Calculated properties

| compound | symmetry | system | functional | remark | calculated VBM–CBM gap [eV] | experiment |
|---|---|---|---|---|---|---|
| actinium manganese palladium oxide (Ac₂MnPdO₆) | Fm3̄m, cubic | - | HSE | - | 0.0 | - |
| δ-YDS | Pnma, orthorhombic | - | HSE | - | 7.0 | - |
| barium ethanedioate (BaC₂O₄) | I4/mcm, tetragonal | - | PBE0 | - | 5.9 | - |
| yttrium gold antimonide (Y₃Au₃Sb₄) | I4̄3d, cubic | - | HSE06 with spin-orbit coupling | - | 0.9 | - |
| dibarium titanate (Ba₂TiO₄) | Ama2, orthorhombic | - | HSE | - | 5.4 | - |
| LiBO2 | P21/c | - | HSE | - | 7.7 | optical gap 7.56 eV (vacuum-UV transmission cutoff) |
| dysprosium rhenium boride (Dy₃Re₂B₁₀) | P2/m, monoclinic | - | GGA-PBE | 4f levels left out | 0.0 | - |
| calcium lead fluoride (CaPbF₄) | I4₁/amd, tetragonal | - | r²SCAN | - | 5.2 | - |
| Na2Ge3P3 | C2/m | - | HSE | - | 1.7 | - |
| potassium cadmium arsenide (KCdAs) | P6̄m2, hexagonal | - | HSE | - | 0.3 | - |
| CaAcF5 | I41md | - | r²SCAN | - | 7.3 | - |
| Be₅Ca₄B₂N₈ | P1, triclinic | non-spin-polarized | GGA-PBE | - | 1.9 | - |
| kesterite CZGS | - | - | HSE | - | 1.9 | band gap 2.25 eV (single crystal, spectroscopic ellipsometry at room temperature) |
| copper zinc oxide (Cu₂ZnO₃) | I4̄m2, tetragonal | - | r²SCAN | - | 0.7 | - |
| MnIrTe | F-43m | - | r²SCAN | - | 0.0 | - |
| KCaBi | F-43m | - | HSE | - | 1.6 | - |